## ordered W0.2Mo0.8Se2 (Cm)
PET-OMat-S+D3(BJ) (machine-learned potential) results
volume: 20 Å³/atom

## VNi2Zn3 (P4/mmm)
r²SCAN results
volume: 12 Å³/atom

## BaMgAu2Zn2 (P-3m1)
PET-OMAD-S (machine-learned potential) results
volume: 22 Å³/atom

## Tl2ZrCl4Br2 (C2/m)
WC results
volume: 29 Å³/atom

## Pt5Ni4 (I4/mmm)
r²SCAN results
volume: 13 Å³/atom

## BeZn2STe2 (P63mc)
r²SCAN results
volume: 24 Å³/atom

## TaMoRuRh5 (Amm2)
PBEsol results
volume: 14 Å³/atom

## LaZnSi (I41md)
PET-MAD-S 1.6 (machine-learned potential) results
volume: 23 Å³/atom

## Y2Al (Pnma)
BEEF-vdW results
volume: 26 Å³/atom

## TiRh2Co (C2/m)
r²SCAN results
remark: doubtful
volume: 14 Å³/atom

## CsAsF4 (C2)
r²SCAN results
volume: 21 Å³/atom
measured: CsAsF4 (P21): volume 21.10 Å³/atom (diffraction)

## Ga3B2P3Sb2 (R3m)
MACE-MPA-0 (machine-learned potential) results
volume: 20 Å³/atom

## LaAu2In2 (I4/mmm)
MACE-MPA-0 (machine-learned potential) results
volume: 24 Å³/atom

## TaNb2Al (P4/mmm)
r²SCAN+SOC results
volume: 17 Å³/atom

## Cu2ZrTe3 (C2/m)
r²SCAN results
volume: 25 Å³/atom

## SrPdIn2Ga2 (Cmc21)
PET-OMat-S (machine-learned potential) results
volume: 23 Å³/atom